1. rhombohedral Mn₂O₃ [R-3, No. 148]: r2SCAN+U atomic volume 10.3 Å^3/atom; vs experimental value: Mn2O3 (Ia-3): volume 10.45 Å³/atom (diffraction)